{"compound": "Y3CaO2N2", "space_group": "R-3m", "method": "DFT-r2SCAN", "width of the transparency window above the lowest plasmon [eV]": 1.35, "width of the energy window where the principal components of Re ε differ in sign [eV]": 0.53, "CIELAB chroma": 58, "lightness index L*": 59, "CIELAB a*": 22, "CIELAB b*": 54}
{"compound": "PrBaKTeS2", "space_group": "Cmcm", "method": "an independent-particle absorption spectrum (r²SCAN+rVV10, shifted to HSE06's gap)", "remark": "4f levels left out", "theoretical absorption onset offset E_onset − E_g [eV]": 0.77, "optical anisotropy Δn (589 nm)": 0.186, "refractive index at a wavelength of 589 nm": 2.66}
{"compound": "Ga2ZnGeAs4", "space_group": "I-42m", "system": "start: r²SCAN, carriers: electrons", "method": "G0W0@r²SCAN", "minimum eigenvalue of the G0W0 electron effective mass tensor [m0]": 0.08, "largest principal electron effective mass (G₀W₀) [m0]": 0.09, "assured electron density-of-states effective mass (G0W0) [m0]": 0.08, "electron complexity factor (G0W0)": 0.9, "assured G₀W₀ conduction-band complexity factor": 0.9}
{"compound": "Ca2La3GeAs2N", "space_group": "Cmcm", "system": "temperature: 300, bands: hse06, doping: 20", "method": "Boltzmann transport in two models of scattering (r²SCAN's bands fitted to HSE06's, with spin-orbit coupling)", "two-signed thermoelectric power at T = 300 K [μV/K]": 8}
{"compound": "WAsS", "space_group": "R-3m", "method": "r²SCAN+rVV10", "modulus of rigidity [GPa]": 40, "modulus of elasticity in tension [GPa]": 101}
{"compound": "Al2BeSiN4", "space_group": "I-42m", "method": "DFT-r2SCAN", "bulk modulus B [GPa]": 219}
{"compound": "SrB2O4", "space_group": "Pbcn", "method": "DFT-r2SCAN", "volume [Å3/atom]": 12.3, "expt.": "volume = 12.26 Å³/atom (293 K, diffraction)"}
{"compound": "CdGeN2", "space_group": "Pna21", "system": "temperature: 300", "method": "Boltzmann equation in PET-MAD, on a structure that the potential relaxed and DFT didn't", "average lattice thermal conductivity at 300 K from the Boltzmann transport equation with a machine-learned potential [W/mK]": 25.68, "BTE-calculated κ_latt in the direction of easiest heat flow at 300 K (ML interatomic potential) [W/mK]": 27.42, "lowest principal lattice thermal conductivity (LTC) at 300 K from a phonon BTE calculation with a machine learning potential (MLP) [W/mK]": 22.91, "κ_ph anisotropy ratio (max/min, 300 K, MLFF + BTE)": 1.20, "average isotopically pure lattice thermal conductivity at 300 K (BTE, machine-learning potential) [W/mK]": 26.64, "phonon ⟨Γ/ω⟩ at 300 K (MLIP, BTE) [%]": 0.76}
{"compound": "PdBa2", "space_group": "I41/amd", "method": "DFT-PBEsol", "bulk modulus B [GPa]": 16}
{"compound": "MoIn2S2", "space_group": "P63/mmc", "method": "vdW-DF-cx", "volume [Å3/atom]": 21.2}
{"compound": "CsRbPbSnBi2", "space_group": "P212121", "system": "temperature: 300", "method": "DFT-r2SCAN", "r2SCAN BTE lattice thermal conductivity along c at 300 K [W/mK]": 0.12}
{"compound": "Li3NbO4", "space_group": "I-43m", "method": "DFT-r2SCAN", "modulus of rigidity [GPa]": 65, "modulus of elasticity in tension [GPa]": 161}
{"compound": "SnAl2GaKP4 (11-21)", "space_group": "P63mc", "method": "r²SCAN+rVV10", "remark": "may be polar", "E_surf [J/m^2]": 1.04}
{"compound": "HgPtLi", "space_group": "F-43m", "method": "r²SCAN+rVV10", "theoretical energy band gap [eV]": 0.00}
{"compound": "α-TbB3O6", "method": "DFT-r2SCAN", "formation energy [eV per atom]": -2.98}
{"compound": "ordered Ba2BiCd0.5Zn0.5O6", "space_group": "R-3m", "method": "r²SCAN+rVV10, from the Fermi surface", "⟨ħω_p⟩ [eV]": 2.18}
{"compound": "BaCaGa4", "space_group": "P6/mmm", "system": "spin-orbit: if heavy", "method": "anisotropic Eliashberg theory in r²SCAN", "anisotropic Eliashberg T_c (r2SCAN, with any spin-orbit correction) [K]": 0.7}
{"compound": "Rb4Sr3BiC4O12SF3", "space_group": "Pmm2", "method": "rev-vdW-DF2", "net magnetization [μ_B/atom]": 0.00}
{"compound": "DyTlSe2", "space_group": "R-3m", "method": "DFT-HSE06", "remark": "4f levels left out", "theoretical lowest direct bandgap [eV]": 2.52, "theoretical SOC-corrected band gap [eV]": 1.62}
{"compound": "Ti2ZrO3", "space_group": "P-62m", "method": "r²SCAN+U", "maximum atomic magnetic moment μ_max [Bohr magnetons]": 0.72, "magnetic polarization J [T]": 0.00, "modulus of the electron spin polarization P(E_F) [%]": 0.00, "FM stabilisation energy against the most favourable competing order [meV per magnetic atom]": -68}
{"compound": "VTc7", "space_group": "P-6m2", "method": "DFT-r2SCAN", "maximum atomic magnetic moment μ_max [Bohr magnetons]": 0.85, "magnetic polarization J [T]": 0.11, "modulus of the electron spin polarization P(E_F) [%]": 7, "FM stabilisation energy against the most favourable competing order [meV per magnetic atom]": 16}
{"compound": "Gd2Cu2O5", "space_group": "Pbam", "method": "DFT-r2SCAN", "formation energy [eV per atom]": -2.35}
{"compound": "AlGaCdSiAs4", "space_group": "P2221", "method": "r²SCANh", "theoretical lowest direct bandgap [eV]": 1.23, "theoretical SOC-corrected band gap [eV]": 1.14, "calculated density [g/cm3]": 4.79, "energy above the convex hull of competing phases [meV atom⁻¹]": 39}
{"compound": "GaIrRe2Ge4", "space_group": "P-4n2", "method": "DFT-r2SCAN", "net magnetization [μ_B/atom]": 0.00}
{"compound": "TaY2LiO6", "space_group": "P21/c", "method": "MPB, on r²SCAN with the gap of HSE06", "shortest wavelength with anomalous dispersion in a waveguide [nm]": 564}
{"compound": "orthorhombic BiSbSe3", "space_group": "Pnma", "system": "carriers: electrons", "method": "a thermal average over PBEsol's bands (fitted to HSE06's, with spin-orbit coupling)", "n-type conductivity effective mass [m0]": 0.55}
{"compound": "TlTe", "space_group": "R3m", "method": "Boltzmann transport at a constant relaxation time (r²SCAN's bands fitted to HSE06's, with spin-orbit coupling)", "Fermi surface complexity factor at 300 K for a hole concentration of 10²⁰ cm⁻³": 1.9}
{"compound": "BiCdSiS4", "space_group": "P4/nnc", "method": "DFT-r2SCAN", "theoretical energy band gap [eV]": 2.82}
{"compound": "Re2W2PbO12", "space_group": "Fmmm", "method": "DFT-r2SCAN", "volume [Å3/atom]": 13.2}
{"compound": "perovskite InBiO3", "space_group": "Pna21", "method": "DFT-r2SCAN", "formation energy [eV per atom]": -1.54}
{"compound": "BAsSe3", "space_group": "C2/m", "method": "DD-r²SCANH with spin-orbit coupling", "excess of the smallest direct bandgap over the fundamental bandgap at the DD-r2SCANH level [eV]": 0.24}
{"compound": "BeLi2Se2", "space_group": "Ibam", "method": "r²SCAN+rVV10", "volume [Å3/atom]": 16.9}